According to SevenNet-0 (machine-learned potential), Ag substituting for Pd in Mg5PdZn2 (Fmmm, orthorhombic) (1 in 8) (remark: doubtful) has a substitution energy of 1.10 eV. Experimentally, Cd0.5Zn0.5S0.5Se0.5 (wurtzite, P63mc) has a band gap of 2.45 eV (film, 300 K, optical transmission). According to DD-RSH-CAM, CdSSeZn (P-4m2, tetragonal) has a computed widest gap near the Fermi level of 2.399 eV and a computed gap between filled and empty levels of 2.399 eV. According to r2SCAN+SOC, Al2Au6Cu(001) (Fmmm, orthorhombic) (12.4 Å film) has a work function of 4.85 eV. According to r2SCAN, a (001) slab of lisiguangite (BiCuPtS3) (18.7 Å film) has an ionization potential of 5.09 eV. According to HSE06, As2LaZn(100) (P4/nmm, tetragonal) (4.1 Å film) (remark: doubtful: it includes the strain energy of another functional's geometry) has a surface energy of 0.70 J/m². At the optB88-vdW level, YTaN2 (R-3m) shows a density of states within about 0.4 eV of the Fermi level of 0.334 states/eV per atom. At the PBEsol level, neutral antisite Co on the W sublattice in Co4MoRh2W (Amm2, orthorhombic) (32-atom cell, from the pure elements) shows a formation energy of 1.43 eV. According to BEEF-vdW, a neutral Ru vacancy (site 3 of 4) in TaRu2RhAl2 (P4mm) (48-atom cell) has a density of states within about 0.4 eV of the Fermi level of 0.552 states/eV per atom.